First-principles data

Calculations on the ThCr2Si2-type Pd₂LaAs₂ (101) surface (As termination above Pd) with DFT (r2SCAN) yield a WF of 4.72 eV. With DFT (r2SCAN), we obtain for the IrMgAsO₆ (0001) surface (space group P3̄1c) (a half layer of Mg termination above 3 O) a WF of 7.23 eV. With DFT (r2SCAN), we obtain for the NiIr₂Si (110) surface (space group I4/mcm) (Ir termination above Ir₂Si₂) a WF of 4.35 eV. With DFT (r2SCAN), we obtain for the (101) surface of Sc2Mg2CuAgAu2 (space group P-4m2) (ending in 2 Mg over 2 Au) a WF of 3.47 eV. With r2SCAN+rVV10, we obtain for the (10-10) surface of Mn3Cr2Te8 (space group P-3m1) (ending in half a plane of Te over 2 Mn) a WF of 5.18 eV. With DFT (r2SCAN), we obtain for the Mg₄SrBa₅ (100) surface (space group P4/mmm) (4 Mg (out of SrMg₄) termination above 5 Ba) a WF of 3.16 eV. Calculations on the SnV₃ (111) surface (space group Pm3̄n) (a half layer of Sn termination above 3 V) with DFT (r2SCAN) yield a WF of 4.08 eV. With DFT (r2SCAN), we obtain for the (100) surface of Sr2CaPd4Sb3 (space group P-4m2) (ending in SrCaPd2Sb over SrPd2Sb2) a WF of 3.19 eV. Calculations on the CdYbNa₂Sb₂ (010) surface (space group Pmc2₁) (Na termination above Sb) with r2SCAN+rVV10 yield a WF of 2.42 eV. Measurements on the (100) surface of BaB6 (Pm-3m) find a work function of 3.4 eV ((100) face, 300 K, field-emission retarding potential). With DFT (r2SCAN), we obtain for the BaB₆ (100) surface (space group Pm3̄m) (a half layer of Ba termination above B) a WF of 2.40 eV. Calculations on the Sn₂AuPd₃La₂ (0001) surface (space group P3m1) (Sn termination above Pd) with DFT (r2SCAN) yield a WF of 4.55 eV. With r2SCAN+rVV10, we obtain for the Sc₅Te₄ (100) surface (space group I4/m) (Te termination above Sc) a WF of 3.18 eV. Calculations on the AgMgLa (112̄1) surface (space group P6̄2m) (Mg termination above Ag) with DFT (r2SCAN) yield a WF of 3.48 eV. Calculations on the (10-1) surface of Sr2PtGe (space group P21/m) (ending in Sr over Sr and PtGe) with DFT (r2SCAN) yield a WF of 1.84 eV. With DFT (r2SCAN), we obtain for the Gd₂CCl (0001) surface (space group R3̄m) (Gd termination above C) a WF of 3.58 eV. Calculations on the Y₅Sb₃ (0001) surface (space group P6₃/mcm) (a half layer of Y termination above Y₃Sb₃) with r2SCAN+rVV10 yield a WF of 2.76 eV. Calculations on the Ta₂C (100) surface (space group Pnnm) (2 Ta termination above C) with DFT (r2SCAN) yield a WF of 4.76 eV. Calculations on the (111) surface of FeGe2 (space group Fm-3m) (ending in Ge over Fe) with DFT (r2SCAN) yield a WF of 4.77 eV. Calculations on the RuCaBa₃O₆ (011̄2) surface (space group R3̄c) (a half layer of BaCa termination above O) with DFT (r2SCAN) yield a WF of 2.22 eV. Calculations on the (103) surface of YbPd2Ge2 (space group I4/mmm) (ending in Pd over Ge) with DFT (r2SCAN) yield a WF of 4.18 eV. With DFT (r2SCAN), we obtain for the perovskite RuYO₃ (010) surface (YO termination above O) a WF of 2.82 eV. With DFT (r2SCAN), we obtain for the AuNi₄Tm (100) surface (space group F4̄3m) (Au termination above 2 Ni) a WF of 4.89 eV. Calculations on the (201) surface of Tm2Cu2In (space group P4/mbm) (ending in Cu over Tm) with DFT (r2SCAN) yield a WF of 3.58 eV. With DFT (r2SCAN), we obtain for the Zn₄La (110) surface (space group Cmcm) (Zn termination above La) a WF of 3.54 eV. With r2SCAN+rVV10, we obtain for the Y₄PTe₃ (201) surface (space group Cmmm) (Y termination above Y₂PTe₃) a WF of 3.00 eV. Calculations on the Ag₂SrGeSi (101) surface (space group I4mm) (a half layer of Sr termination above Ag and Si) with DFT (r2SCAN) yield a WF of 2.51 eV. With DFT (r2SCAN), we obtain for the GaCo₄Mn₃ (101) surface (space group I4/mmm) (a half layer of Co termination above Mn, Co and Mn) a WF of 4.06 eV. Calculations on the RuMoP (001) surface (space group Pnma) (Mo termination above P) with DFT (r2SCAN) yield a WF of 4.39 eV. With DFT (r2SCAN), we obtain for the AlCr₂TiC₂ (0001) surface (space group P6₃/mmc) (Al termination above Cr) a WF of 4.45 eV. Calculations on the CuRh₂Ge (100) surface (space group Fm3̄m) (CuGe termination above 2 Rh) with DFT (r2SCAN) yield a WF of 3.76 eV. Calculations on the (10-10) surface of YbPdSn (space group P-62m) (ending in YbPdSn over Sn) with DFT (r2SCAN) yield a WF of 3.78 eV. With DFT (r2SCAN), we obtain for the Co₂HoGe₂ (001) surface (space group I4/mmm) (Ge termination above 2 Co) a WF of 4.68 eV.